DFT results

When KC4H4O5N2SF·H2O (P-1) is measured, the volume is 10.62 Å³/atom (diffraction). Calculations on KC₄H₄O₅N₂SF·H₂O in P1̄ with HSE06+D3 yield an average volume per atom of 10.4 A^3/atom.

With r2SCAN+rVV10, we obtain for Y2SeS2 in Pnma an average volume per atom of 22.4 A^3/atom.